First-principles data

| crystal | space group | case | functional | average volume per atom [Å^3/atom] | expt. |
|---|---|---|---|---|---|
| GaTaC2 | P63mc | - | GGA-PBEsol | 13.4 | - |
| Ga3AlN2Sb2 | Pmm2 | - | GGA-PBEsol | 18.4 | - |
| Fe6SnAs | P-6m2 | -3% biaxial strain in the (0001) plane | GGA-PBE | 12.8 | - |
| Ti6InPb | P-6m2 | -1% biaxial strain in the (11-20) plane | LDA | 16.9 | - |
| Fe2Co3Pt3 | P4mm | - | EAM (force field) | 12.4 | - |
| ZrWO5 | Pmm2 | - | PET-MAD-S 1.6 (machine-learned potential) | 13.3 | - |
| Au5PdSn6 | P-3m1 | - | vdW-DF | 25.4 | - |
| MnCoPtNi | Imma | -1% biaxial strain in the (001) plane | GGA-PBEsol | 12.0 | - |
| CsCl-type LiHg | - | -0.75% uniaxial strain along [110] | rVV10 | 19.0 | unstrained LiHg (Pm-3m): volume 17.76 Å³/atom (diffraction) |
| Al4Te2SeS | Pm | - | LDA | 26.3 | - |
| ZrSi5C6 | P3m1 | - | GGA-PBEsol | 11.2 | - |
| Mo3Mn3Pt2 | P-6m2 | - | GGA-PBEsol | 13.5 | - |
| magnesium oxide (MgO) | - | -2.4% biaxial strain in the (111) plane | RPBE | 9.7 | unstrained MgO (Fm-3m): volume 9.33 Å³/atom (diffraction) |
| GeSb2Se2Te2 | R3m | - | GGA-PBEsol | 26.4 | - |
| WNb2C3 | P-3m1 | - | PET-OMAD-S (machine-learned potential) | 10.8 | - |
| PbBi5 | P-62m | at 4.5 GPa | PBE+D3 | 29.2 | - |
| HTaO3 | R-3c | at 4 GPa | GGA-PBE | 9.0 | - |
| V2SSeTe2 | P3m1 | - | rev-vdW-DF2 | 21.5 | - |
| L10 NiFe | P4/mmm | - | LDA | 10.5 | volume 11.49 Å³/atom (diffraction) |
| In3GaP2As2 | Cm | -0.5% uniaxial strain along [010] | GGA-PBEsol | 25.3 | - |
| MnFeNiAl | F-43m | - | GGA-PBEsol | 11.3 | - |
| Al2NP | P3m1 | +2.4% biaxial strain in the (10-10) plane | GGA-PBEsol | 15.4 | - |
| GaSc2N3 | P-3m1 | - | GGA-PBE | 10.9 | - |
| titanium disilicide (TiSi2) | Fm-3m | - | GGA-PBE | 17.5 | TiSi2 (Fddd): volume 14.14 Å³/atom (diffraction) |
| Al8P2As3Sb3 | P3m1 | +1.2% uniaxial strain along [0001] | GGA-PBE | 25.4 | - |
| half-Heusler titanium cobalt antimonide | - | at 6 GPa | GGA-PBEsol | 15.8 | - |
| wurtzite tin carbide | P63mc | +1.5% biaxial strain in the (0001) plane | GGA-PBE | 16.8 | - |
| Ga4P3As | P-4m2 | -1.6% biaxial strain in the (001) plane | SevenNet-l3i5 (machine-learned potential) | 21.1 | - |
| bismuth (Bi) | P4/nmm | at 3 GPa | GGA-PBEsol | 31.0 | Bi (R-3m) at ambient pressure: volume 35.38 Å³/atom (diffraction) |
| TiW | Cmmm | - | EAM (force field) | 16.8 | - |
| CuCd4As3 | P-6m2 | - | SCAN | 21.9 | - |
| W4S3Se4Te | P3m1 | at 0.5 GPa | GFN1-xTB (tight binding) | 18.0 | - |